Calculated properties

r2SCAN+rVV10 gives Pm-3m TiRu(111) on R-3m Bi2Te2Se(0001) (remark: this method failed a lab check: work of separation) a separation work of 2.48 J/m2.

r²SCAN predicts that hexagonal zirconium(II) oxide in No. 189 has a shear modulus of elasticity of 127 GPa and a Young's modulus E of 316 GPa.

HSE06 + spin-orbit coupling predicts that the Al₀.₉₃₇₅Ga₀.₀₆₂₅As₀.₃₁₂₅P₀.₆₈₇₅/GaSb₀.₁₈₇₅P₀.₈₁₂₅ heterojunction grown on AlAs₀.₂₅P₀.₇₅(001) has a barrier height for electrons going from the first layer to the second layer of 0.429 eV, a barrier height for holes going from the first layer to the second layer of -0.893 eV, a theoretical bandgap of the first layer of 2.09 eV and a theoretical bandgap of the second layer of 1.62 eV.

r2SCAN+rVV10 gives Nb(110)/BaF₂(111) (fluorite structure) (remark: this method failed a lab check: a work of adhesion's change between two substrates) an ideal work of separation (W_sep) of 0.650 J/m2, a work of adhesion (limited to the metal's work of cohesion) of 0.651 J/m2 and a contact angle (CA) of 138 degrees.

r2SCAN+rVV10 predicts that InSe(0001) [P6₃/mmc] on rhombohedral RbDyS₂(0001) has a separation work of 0.241 J/m2, a minimum distance across the interface d_min of 3.70 Å and an interface dipole barrier of 2.30 eV.

r2SCAN+rVV10 with HSE06 band edges predicts that a film of SnSe(100) [Pnma] on cubic GaAs(111)A, fit 2 has a barrier height for holes going from the film to the substrate of -0.0739 eV and a barrier height for electrons going from the substrate to the film of -0.397 eV.

HSE06 with r2SCAN's spin-orbit shift predicts that 1L-GaSe/1L-In2Se3-oct has a theoretical bandgap of the bottom layer of 1.50 eV and a theoretical bandgap of the top layer of 2.98 eV.

r2SCAN+rVV10 predicts that Cmcm CaAg(111) on R-3m Al4C3(0001) (remark: this method failed a lab check: work of separation) has a separation work of 0.838 J/m2.

r²SCAN gives Ir2ZnSi in P4/mmm a density of 14.87 g/cm³, a ΔE vs. competing phases of 45 meV atom⁻¹, a cohesive energy (E_coh) of 5.59 eV/atom and an electronic DOS g(EF) of 0.32 per eV per atom.

r2SCAN+rVV10 with HSE06 band edges gives a film of hexagonal TlInS₂(0001) on cubic Si(100), fit 2 a barrier height for holes going from the film to the substrate of -0.0993 eV and a barrier height for electrons going from the substrate to the film of -0.432 eV.

r2SCAN+rVV10 with HSE06 band edges gives Fm-3m Cu(111) on I-42d ZnSiAs2(110) (remark: this method failed a lab check: a barrier's change between two metals on one substrate) a φBn of 0.956 eV and a φBp of 0.738 eV.

r2SCAN+rVV10 with HSE06 band edges predicts that Pb(111)/HfGeO₄(001) (scheelite structure) has a φBn of 1.33 eV.

r2SCAN+rVV10 gives orthorhombic Pd₃S(001) on hexagonal Ru(101̄0) a separation work of 3.52 J/m2, a minimum distance across the interface d_min of 2.26 Å and a work function difference (film minus the substrate) of 0.202 eV.

r2SCAN+rVV10 predicts that P4/mmm FePt(100) on Fm-3m Cu(100), fit 2 has a separation work of 3.76 J/m2, a minimum distance across the interface d_min of 2.37 Å and a work function difference (film minus the substrate) of 0.366 eV.

r2SCAN+rVV10 predicts that the Cu(110)–1L-MoSi₂N₄ interface has a work per unit area to rigidly separate the interface of 0.533 J/m2, an interface distance d of 2.49 Å, a WF of the contact of 4.49 eV and a vacuum level with the sheet relative to that without it of -0.988 eV.

r2SCAN+rVV10 with HSE06 band edges gives the face-centered cubic Al(111)/trigonal SrMg₂Sb₂(0001) interface, fit 2 (remark: this method failed a lab check: a barrier's change between two metals on one substrate) a φBn of 0.772 eV and a φBp of 0.523 eV.

r2SCAN+rVV10 gives rhombohedral BaTiO₃(112̄0) on cubic ZnGa₂O₄(110) a separation work of 2.48 J/m2, a minimum distance across the interface d_min of 1.88 Å and an interface dipole barrier of -1.26 eV.

r2SCAN+rVV10 with HSE06 band edges predicts that the 3C-Ag(111)/orthorhombic SnWO₄(010) interface (remark: this method failed a lab check: a barrier's change between two metals on one substrate) has a φBn of 0.223 eV and a φBp of 1.55 eV.

r2SCAN+rVV10 with HSE06 band edges gives the rock-salt NbN(100)/6H SiC(101̄0) interface (remark: this method failed a lab check: a barrier's change between two metals on one substrate) a φBn of 1.45 eV and a φBp of 1.46 eV.

r2SCAN+rVV10 predicts that orthorhombic SrN₆(113) on tetragonal CuGaS₂(101) has a separation work of 0.634 J/m2, a minimum distance across the interface d_min of 2.08 Å and an interface dipole barrier of -1.53 eV.

r2SCAN+rVV10 gives face-centered cubic Au(111) on orthorhombic BeSiN₂(010) (remark: this method failed a lab check: work of separation) a separation work of 1.24 J/m2.

r2SCAN+rVV10 predicts that cubic CoSi₂(111) on face-centered cubic Pt(111) has a separation work of 4.30 J/m2, a minimum distance across the interface d_min of 2.27 Å and a work function difference (film minus the substrate) of -0.640 eV.

r2SCAN+rVV10 with HSE06 band edges gives P4mm BaTiO3(110) on I-42d CuInS2(101), fit 2 a barrier height for holes going from the film to the substrate of -2.45 eV and a barrier height for electrons going from the substrate to the film of -0.354 eV.

r²SCAN predicts that In in I4/mmm has a volume of 26 A^3/atom. In the lab, it shows a volume of 25.49 Å³/atom (diffraction).